- Pd-Sn compound PdSn2 (space group Fm-3m), -3% uniaxial strain parallel to [001]: r2SCAN meta-GGA V/N 22.5 Å³/atom; vs experiment: unstrained PdSn2 (I41/acd): volume 21.37 Å³/atom (diffraction)
- BaCu2HfSe4 (barium copper hafnium selenide) (space group I222): DFT (PBEsol) (remark: without LO-TO splitting) ω_max(Γ) 279 cm-1
- KTlCu2Br4 (potassium thallium copper bromide) (space group I222): SCAN (remark: doubtful: it includes the strain energy of another functional's geometry) ΔH_f -0.96 eV per atom
- PbZnTe2 (lead zinc telluride) (space group Cm): r2SCAN+rVV10 maximum zone-centre phonon frequency ω_max of the modelled cell 211.8 cm-1
- HfNiSi4 (hafnium nickel silicide) (space group R-3m): HSE06 hybrid DFT computed E_g 0.00 eV
- CaSnS2 (calcium tin sulfide) (space group P4/mmm): HSE06 hybrid DFT (remark: without LO-TO splitting) ω_max(Γ) 218 cm-1
- NaCaCdP (sodium calcium cadmium phosphide) (space group F-43m): MS2 V/N 23.0 Å³/atom
- La2GeMoO8 (space group I-4), +2.4% (001) biaxial strain: DFT (PBEsol) frequency of the lowest Γ-point optical mode (negative values denote imaginary frequencies) 85.86 cm-1, average ε_∞ 4.732, long-wavelength index of refraction (isotropic average) 2.175, extraordinary minus ordinary refractive index -0.059